Cd4ZnTe5 (Imm2, no. 44) | PBE+D3 | cell volume per atom 33.7 Å3/atom
CsCl-type LiAg | DFT-LDA (remark: doubtful) | average electron speed at the Fermi level 8.380 10⁵ m/s
Mg2Zn2SeTe3 (Pm, no. 6), (001) biaxial strain, ε = +2% | DFT (PBEsol) | lattice parameter a 7.618 Å | b 4.413 Å | c-axis length 7.508 Å | density 4.480 g/cm3 | mean nearest-neighbour distance 2.624 Å | shortest bond length from Se to its first coordination sphere 2.550 Å
HfNbO4 (P-4m2, no. 115), (001) biaxial strain, ε = -2% | DFT (PBE) | elastic strain energy 16.77 meV per atom | ⟨σ∥⟩ (tension positive) -12.07 GPa
KF (Fm-3m) | GW (G₀W₀@PBE) | computed direct band gap 9.809 eV [observed: band gap 11.0 eV (NaCl structure, approximate value)]
rock-salt YAs (Fm-3m) | DFT (PBEsol) | cell volume per atom 23.7 Å3/atom [observed: volume 24.21 Å³/atom (diffraction)]
Fe2CoPd (Pmmm, no. 47), (010) biaxial strain, ε = -0.5% | DFT (PBEsol) | net magnetic moment μ 1.91 μ_B/atom
K2RbBiCl6 (Fm-3m, no. 225) | LAK | cell volume per atom 37.9 Å3/atom
SnGeTi4O12 (C2) | vdW-DF-cx (remark: doubtful) | hole eff. mass (directional harmonic avg.) 3.402 m_0
TiGe2O6 (C2, no. 5), fixed TiSi2O6 cell | DFT (PBEsol) (remark: without LO-TO splitting) | highest-frequency Γ mode without LO–TO splitting 938 cm⁻¹
CaLaPd4As4 (C2/m, no. 12), fixed SrLaPd4As4 cell | DFT (PBEsol) | mean nearest-neighbour distance 2.674 Å | mean bond length between the Ca site and its 16 nearest neighbours 3.329 Å
HfTi3O8 (Cm, no. 8), at 20 GPa | GFN1-xTB (tight binding) (remark: doubtful) | hole eff. mass (directional harmonic avg.) 2.312 m_0
Be2LuN2Cl (P-6m2, no. 187) | MS2 | average electron effective mass 0.95 m_0
Zn8S5Se3 (P3m1, no. 156) | WC | ΔEf -0.78 eV per atom
cubic CaHfO3, at 12 GPa | DFT-LDA | average electron effective mass 0.45 m_0
HfGe2SiO8 (Cmmm), +3.6% uniaxial strain along [010] | HSE06@PBE | computed bandgap energy 4.11 eV
InAlSb2 (R3m, no. 160) | DFT (PBEsol) | ΔEf -0.08 eV per atom
Ga2Al2As3Bi (Pm, no. 6), (001) biaxial strain, ε = +1.5% | PET-OMat-S (machine-learned potential) | elastic strain energy 4.279 meV per atom | ⟨σ∥⟩ (tension positive) 1.731 GPa
NbSnPtS6 (Cm, no. 8), (010) biaxial strain, ε = -0.8% | PBE+D3(BJ) | cell volume per atom 19.6 Å3/atom
GaAlSb2 (P-4m2, no. 115) | DFT (r2SCAN) | computed direct band gap 0.861 eV
rock-salt CdSe | DFT (PBE) | cell volume per atom 23.7 Å3/atom [observed: CdSe (P63mc): volume 28.05 Å³/atom (diffraction)]
zinc-blende AlP (F-43m, no. 216) | DFT-LDA | cell volume per atom 20.2 Å3/atom
ZrGe2SiTe8 (C2/m, no. 12) | SevenNet-0 (machine-learned potential) (remark: doubtful: it relaxed to a cell whose proportions differ from the given one's by over 8%) | frequency of the lowest Γ-point optical mode (negative values denote imaginary frequencies) -43.82 cm⁻¹
wurtzite CdS (P6_3mc, no. 186) | HSE06@PBE | computed direct band gap 2.191 eV [observed: band gap 2.4 eV (295 K)]